DFT results

NiPtCo2Fe2 (space group P4/mmm) by DFT (PBEsol) → elastic constant C13 195.5 GPa, elastic constant C33 266.7 GPa, elastic constant C44 131.6 GPa, largest spin moment on one atom 2.741 μB, Poisson's ratio (Hill average) 0.347
hcp Ru (space group P63/mmc) by DFT (r2SCAN) → elastic constant C13 191.3 GPa, elastic constant C33 683.1 GPa, elastic constant C44 197.0 GPa, Poisson's ratio (Hill average) 0.248, longitudinal speed of sound in a polycrystal 7.050 km/s, transverse speed of sound in a polycrystal 4.078 km/s; vs expt.: C13 168 GPa, C33 640.5 GPa, C44 180.6 GPa (hcp, single crystal, 298 K, adiabatic), Poisson's ratio 0.25 (hcp), longitudinal speed of sound 6.534 km/s (298 K), transverse speed of sound 3668 m/s (polycrystal, 293 K)
ScLiTe2 (space group P3m1) by DFT (PBEsol) → elastic constant C13 19.85 GPa, elastic constant C33 54.93 GPa, elastic constant C44 0.36 GPa, Poisson's ratio (Hill average) 0.406
TlLaSe2 (space group R-3m) by DFT (r2SCAN) → elastic constant C13 26.33 GPa, elastic constant C33 55.16 GPa, elastic constant C44 22.81 GPa, Poisson's ratio (Hill average) 0.273, longitudinal speed of sound in a polycrystal 3.196 km/s, transverse speed of sound in a polycrystal 1.785 km/s
AgCaSbO4 (space group I-4) by DFT (r2SCAN) → elastic constant C13 39.65 GPa, elastic constant C33 30.44 GPa, elastic constant C44 4.06 GPa, Poisson's ratio (Hill average) 0.447, longitudinal speed of sound in a polycrystal 3.093 km/s, transverse speed of sound in a polycrystal 0.957 km/s
NiRuMo2 (space group P4/mmm) by DFT (r2SCAN) → elastic constant C13 207.9 GPa, elastic constant C33 426.6 GPa, elastic constant C44 164.2 GPa, Poisson's ratio (Hill average) 0.306, longitudinal speed of sound in a polycrystal 6.481 km/s, transverse speed of sound in a polycrystal 3.429 km/s
TlLaS2 (space group R3m) by DFT (PBEsol) → elastic constant C13 28.05 GPa, elastic constant C33 55.77 GPa, elastic constant C44 14.98 GPa, Poisson's ratio (Hill average) 0.318, longitudinal speed of sound in a polycrystal 3.298 km/s, transverse speed of sound in a polycrystal 1.704 km/s
Ga2AuTi (space group P4/mmm) by DFT (PBEsol) → elastic constant C13 99.03 GPa, elastic constant C33 197.3 GPa, elastic constant C44 57.56 GPa, Poisson's ratio (Hill average) 0.323, longitudinal speed of sound in a polycrystal 4.482 km/s, transverse speed of sound in a polycrystal 2.292 km/s
TiZrNSe (space group R3m) by DFT (PBEsol) → elastic constant C13 119.0 GPa, elastic constant C33 323.9 GPa, elastic constant C44 118.0 GPa, Drude plasma energy (mean over directions) 4.448 eV, Drude plasma energy (in the basal plane) 4.536 eV, Drude plasma energy (along c) 4.266 eV
AlGa2In2P5 (space group I-4m2) by DFT (PBEsol) → elastic constant C13 58.61 GPa, elastic constant C33 115.1 GPa, elastic constant C44 52.98 GPa, Poisson's ratio (Hill average) 0.273, Vickers hardness (empirical estimate) 6.241 GPa, longitudinal speed of sound in a polycrystal 5.664 km/s
In2MgGeO6 (space group R-3) by DFT (PBEsol) → elastic constant C13 58.25 GPa, elastic constant C33 214.1 GPa, elastic constant C44 69.09 GPa, Poisson's ratio (Hill average) 0.253, longitudinal speed of sound in a polycrystal 6.196 km/s, transverse speed of sound in a polycrystal 3.563 km/s
Mn3Pt2 (space group P4/mmm) by DFT (PBEsol) (remark: not the ground state; doubtful) → elastic constant C13 161.0 GPa, elastic constant C33 236.2 GPa, elastic constant C44 114.0 GPa, largest spin moment on one atom 3.721 μB, Poisson's ratio (Hill average) 0.305, longitudinal speed of sound in a polycrystal 4.503 km/s
TaRhNi2 (space group P4/mmm) by DFT (PBEsol) → elastic constant C13 186.4 GPa, elastic constant C33 369.6 GPa, elastic constant C44 155.4 GPa, Poisson's ratio (Hill average) 0.290, longitudinal speed of sound in a polycrystal 5.715 km/s, transverse speed of sound in a polycrystal 3.108 km/s
Lu2TeH4 (space group R-3m) by DFT (PBEsol) → elastic constant C13 31.23 GPa, elastic constant C33 195.1 GPa, elastic constant C44 53.41 GPa, Poisson's ratio (Hill average) 0.200, longitudinal speed of sound in a polycrystal 4.307 km/s, transverse speed of sound in a polycrystal 2.639 km/s
Mg2SnS3 (space group P-3m1) by DFT (PBEsol) → elastic constant C13 50.82 GPa, elastic constant C33 127.6 GPa, elastic constant C44 48.38 GPa, Poisson's ratio (Hill average) 0.266, longitudinal speed of sound in a polycrystal 5.806 km/s, transverse speed of sound in a polycrystal 3.277 km/s
Na2PbS2 (space group P-3m1) by DFT (PBEsol) → elastic constant C13 30.39 GPa, elastic constant C33 55.13 GPa, elastic constant C44 26.23 GPa, Poisson's ratio (Hill average) 0.288, longitudinal speed of sound in a polycrystal 3.949 km/s, transverse speed of sound in a polycrystal 2.156 km/s